Calculated properties

| formula | space group | case | measured | theory | remark | result |
|---|---|---|---|---|---|---|
| C14 Fe$_{2}$Hf | P6$_{3}$/mmc | - | - | DFT-PBE | doubtful | density of states within about 0.4 eV of the Fermi energy 0.869 states/eV per atom |
| tetragonal WCu$_{2}$S$_{4}$ | P$\bar{4}$2m | -3% isotropic strain within the (001) plane | - | PET-OMAD-S+D3(BJ) (machine-learned potential) | - | E(ε) − E(0) 16.74 meV atom⁻¹; average in-plane stress (σ$_{xx}$ + σ$_{yy}$)/2 (tensile > 0) -4.738 GPa |
| monoclinic AlCuNi | Cm | ε_[001] = -2.4%, uniaxial | - | DFT-PBE | - | volume 12.3 Å³ per atom |
| tetragonal NaSb | P4/mmm | - | - | DFT-PBE | without LO-TO splitting | maximum zone-center phonon frequency (no LO-TO splitting) 184 1/cm |
| trigonal Ga$_{4}$TeSe$_{3}$ | P3m1 | - | - | DFT-PBE | - | calculated smallest valence-to-conduction band gap at the same k-point 0.455 eV |
| RbLaZr2O6 | Amm2 | - | - | DFT-PBE | - | ΔE$_{f}$ -3.20 eV atom⁻¹ |
| orthorhombic tridymite (SiO2) | C2221 | - | SiO2 (quartz, P3121): band gap = 9.0 eV (approximate) | mBJ | - | calculated bandgap energy 8.74 eV |
| orthorhombic Zn$_{6}$SeTe$_{5}$ | Cmmm | - | - | DFT-r2SCAN | - | volume 23.1 Å³ per atom |
| orthorhombic Co$_{3}$Ru$_{3}$Ta$_{2}$ | Pmmm | - | - | DFT (LDA) | - | density of states within about 0.2 eV of the Fermi energy 1.086 states/eV per atom |
| cubic TiSrO$_{3}$ | Pm$\bar{3}$m | +1.6% [111] uniaxial strain, lateral dimensions fixed | - | PBE+U | - | E(ε) − E(0) 3.021 meV atom⁻¹; uniaxial tensile stress (negative in compression) 4.828 GPa |
| trigonal AgLi$_{2}$F$_{3}$ | P$\bar{3}$m1 | - | - | WC | - | volume 10.1 Å³ per atom |
| Mo6C5 | C2/m | - | - | DFT (LDA) | - | volume 10.9 Å³ per atom |
| monoclinic SnSi$_{2}$O$_{6}$ | C2 | - | - | vdW-DF-cx | - | volume 13.4 Å³ per atom |
| CdIn2Se4 | Ama2 | - | - | WC | doubtful: it includes the strain energy of another functional's geometry | energy per atom referenced to the I$\bar{4}$2m atomic arrangement 16.95 meV atom⁻¹ |
| orthorhombic CoNiB$_{2}$ | Pmn2$_{1}$ | - | - | PET-OMat-S (machine-learned potential) | - | K$_{0}$ 277 GPa |
| ReO3-type WO$_{3}$ | - | - | a = 3.772 Å (powder); WO3 (P21/c): density = 7.16 g/cm³ (specific gravity) | DFT-PBE | - | a 3.834 angstrom; density 6.829 g/cm³; mean nearest-neighbour distance 1.917 angstrom; shortest W nearest-neighbour distance 1.917 angstrom; maximum distance from W to its first-shell neighbors 1.917 angstrom |
| orthorhombic Hf$_{2}$SiGe | Pmmm | constrained to the Ti$_{2}$SiGe lattice | - | DFT-PBE | - | mean nearest-neighbour distance 2.637 angstrom; average Hf-site bond length (12 nearest neighbors) 2.813 angstrom |
| γ-TiCu | P4/nmm | - | formation enthalpy = -22.25 kJ/mol (calorimetry) | AM05 | - | ΔE$_{f}$ -0.14 eV atom⁻¹ |
| cubic Sn$_{3}$In | Fm$\bar{3}$m | - | - | revPBE | - | density of states within about 0.2 eV of the Fermi energy 0.586 states/eV per atom; mean magnitude of the group velocity on the Fermi surface 10.68 10⁵ m/s |
| orthorhombic TiZrN$_{2}$Br$_{2}$ | Pmm2 | - | - | PBE+D3(BJ) | - | volume 19.8 Å³ per atom |
| trigonal ZnCdMg$_{2}$O$_{4}$ | P3m1 | P3m1 chemical order, 10% hetero-pairs | - | DFT-PBE | - | calculated bandgap energy 0.81 eV |
| full-Heusler Co$_{2}$FeSi | - | -0.5% isotropic strain within the (001) plane | unstrained Co2FeSi (full Heusler L21, Fm-3m): saturation moment per atom = 1.488 μB | DFT-PBE | - | total magnetic moment per atom 1.36 μB per atom |
| trigonal PbSiGe$_{2}$ | P3m1 | +3% isotropic strain within the (0001) plane | - | PET-OMAD-S (machine-learned potential) | - | E(ε) − E(0) 15.22 meV atom⁻¹; average in-plane stress (σ$_{xx}$ + σ$_{yy}$)/2 (tensile > 0) 2.899 GPa |
| InGa2YN4 | P3m1 | - | - | PET-MAD-S 1.6 (machine-learned potential) | - | single-crystal elastic constant C44 13.63 GPa |
| FeCu3Co4Mn4Ni4 | I4mm | - | - | BLYP | - | density of states within about 0.4 eV of the Fermi energy 0.946 states/eV per atom; degree of spin polarisation around E$_{F}$ -4.71 %; highest spin moment of any atom 2.866 μB |
| monoclinic Tl$_{2}$Ge$_{2}$Br$_{3}$I$_{3}$ | Cm | - | - | HSE06@PBE | - | calculated bandgap energy 0.87 eV |
| hexagonal GaBS$_{2}$ | P$\bar{6}$m2 | -1.2% isotropic strain within the (0001) plane | - | DFT (LDA) | - | calculated bandgap energy 0.99 eV |
| B20 CoSi | - | - | - | PW91 | - | volume 10.9 Å³ per atom |
| 8H-SiC | P6$_{3}$mc | relaxed from P63mc polymorph 1 | band gap = 2.8 eV (8-layer polytype, optical) | HSE06@PBE | - | calculated bandgap energy 2.68 eV |
| tetragonal AuNa$_{2}$ | I4/mcm | - | a = 7.417, c = 5.522 Å (CuAl2 type) | DFT (LDA) | - | a 7.111 angstrom; unit-cell parameter c 5.484 angstrom; density 5.819 g/cm³; mean nearest-neighbour distance 2.893 angstrom |
| KCo4BiO7 | Cmc21 | - | - | DFT-r2SCAN | - | total magnetic moment per atom 0.00 μB per atom |
| monoclinic GeSi$_{3}$ | C2/m | - | - | DFT-PBEsol | - | wavenumber of the lowest-lying optical phonon at the Brillouin zone centre (negative if imaginary) 87.75 1/cm |